Simulation summary

When CsCl-type LaAg (space group Pm-3m, #221) is calculated with DFT-PBE, the volume per atom is 28.1 Å³ per atom. Experiment gives it a volume of 26.58 Å³/atom (diffraction).

When L12 Zr3Al is calculated with optB88-vdW, the volume per atom is 20.9 Å³ per atom. When Zr3Al (Pm-3m) is measured, the volume is 21.18 Å³/atom (diffraction).